Calculated properties

[r2SCAN] TaNb2Ru3 intermetallic [Pmma], (100) face: surface energy γ = 2.22 J m-2
[r2SCAN] calcium cobalt silicide (CaCo3Si2) [Imma]: net magnetization = 0.00 Bohr magnetons per atom
[HSE06] lanthanum vanadium oxide (LaV3O9) [P21/m]: calculated band gap = 4.20 eV
[HSE06, as a correction to r2SCAN+rVV10] ordered CdSe0.2S0.8(01-120) surface [R3m]: IP (HSE06, most stable facet) = 6.23 eV, HSE06 electron affinity = 4.46 eV
[r2SCAN+rVV10] Na2Zn3SnP4 [Cm]: V/N = 20.2 Å³ per atom
[r2SCAN] ordered Sc1.5Al0.5N [P63/mmc]: lowest antisite pair formation energy = 2.49 eV
[r2SCAN] Ti4GeC3 MAX phase: formation energy = -0.96 eV per atom
[r2SCAN+rVV10] PbTiO4 [P4/n]: formation energy = -2.05 eV per atom
[r2SCAN] Ag3Zn intermetallic [Cmce]: modulus of rigidity (G) = 32 GPa, Young's modulus E = 88 GPa
[PBEsol] vanadium indium nitride (V2InN) [P63/mmc]: crystal density = 7.49 g/cm^3, energy above the lowest-energy combination of other phases = 111 meV atom⁻¹, total DOS at the Fermi energy = 0.74 per eV per atom
[r2SCAN] triple perovskite barium nickel niobate: maximum local magnetic moment = 1.68 μ_B, volume magnetization μ_0M = 0.00 T, energy of the lowest non-ferromagnetic order relative to the ferromagnetic state = -3 meV per magnetic atom; vs lab value: ordered moment = 1.81 μB (for Ni, 2 K, neutron powder diffraction), saturation moment per atom = 0.1467 μB (polycrystal, in a saturating field, 1.4 K, high-field DC magnetization)
[the study of a defect (r2SCAN+rVV10, against HSE06's band edges)] In4As3P [Pmm2], Ca on In's site: energy of formation of the defect with the Fermi energy at the gap centre, in the growth limit that favours it = 1.66 eV, formation energy of the defect on its preferred site (Fermi level at midgap, most favourable chemical potentials) = 1.66 eV
[HSE06] Bi2NiO6 [P42/mnm]: formation energy = -0.88 eV per atom
[r2SCAN+rVV10] Y8C3O2(310) surface [C2/m]: surface energy γ = 1.34 J m-2
[r2SCAN] Sc3MnZn4Ag8F28 [Pm]: calculated band gap = 1.13 eV
[r2SCAN+rVV10] Ba3GeCl2 [C2/m]: formation energy = -1.81 eV per atom